First-principles data

Compound, Space group, Functional, Volume [Å³/atom], experimental value
SnMgK2O4, P2/m, r²SCAN, 13.4, -
TaTi2O6, P42/mnm, r²SCAN, 11.0, -
MnSiN2, I-42d, r²SCAN, 10.6, MnSiN2 (Pna21): volume 10.89 Å³/atom (diffraction)
LiRhTiO4, Imma, LDA, 10.0, -